{"compound": "Hg6Si2O7", "space_group": "C2/m, #12", "system": "+1.6% uniaxial strain along [100], other dimensions held", "method": "HSE06@PBE", "computed lowest direct bandgap [eV]": 2.305}
{"compound": "tetragonal PbTiO3", "system": "+2% biaxial strain in the (001) plane", "method": "r2SCANh", "computed lowest direct bandgap [eV]": 4.032}
{"compound": "PbSnS2", "space_group": "P4mm", "method": "HSE06@PBE", "computed lowest direct bandgap [eV]": 0.994}
{"compound": "MgH2MoO5", "space_group": "P-1, #2", "system": "+2% uniaxial strain along [001], other dimensions held", "method": "PBE0@PBE", "computed lowest direct bandgap [eV]": 6.667}
{"compound": "Mg3Zn5O8", "space_group": "P3m1", "system": "P3m1 order with 38% unlike pairs", "method": "r2SCAN meta-GGA", "computed lowest direct bandgap [eV]": 1.813}
{"compound": "Ba2ZrTiO6", "space_group": "Fm-3m, #225", "method": "DFT (PBE)", "computed lowest direct bandgap [eV]": 2.414}
{"compound": "zinc-blende InP", "system": "-2.25% uniaxial strain along [110]", "measured": "unstrained InP (zinc-blende, F-43m): band gap = 1.29 eV", "method": "optB88-vdW", "computed lowest direct bandgap [eV]": 0.202}
{"compound": "TiSn3S4Se4", "space_group": "Cm, #8", "method": "HSE06 hybrid DFT", "computed lowest direct bandgap [eV]": 0.866}
{"compound": "AlBN2", "space_group": "Amm2, #38", "method": "HSE06@PBE", "computed lowest direct bandgap [eV]": 4.062}
{"compound": "ordered GaTe0.5Se0.5", "space_group": "P-6m2, #187", "system": "at 1 GPa", "measured": "GaTe0.5Se0.5 (alloy, monoclinic, C2/m): band gap = 1.8 eV (nanostructure, photoluminescence)", "method": "PBEsol+D3", "remark": "doubtful: the gap is so narrow that the bands may be crossed or inverted", "computed lowest direct bandgap [eV]": 0.064}
{"compound": "Si-I", "measured": "smallest direct gap = 3.3 eV (298 K)", "method": "GW (G0W0 from PBEsol)", "computed lowest direct bandgap [eV]": 3.173}
{"compound": "BaMgC2O6", "space_group": "R-3m", "system": "+1.5% biaxial strain in the (10-10) plane", "method": "PBE+D3", "computed lowest direct bandgap [eV]": 4.167}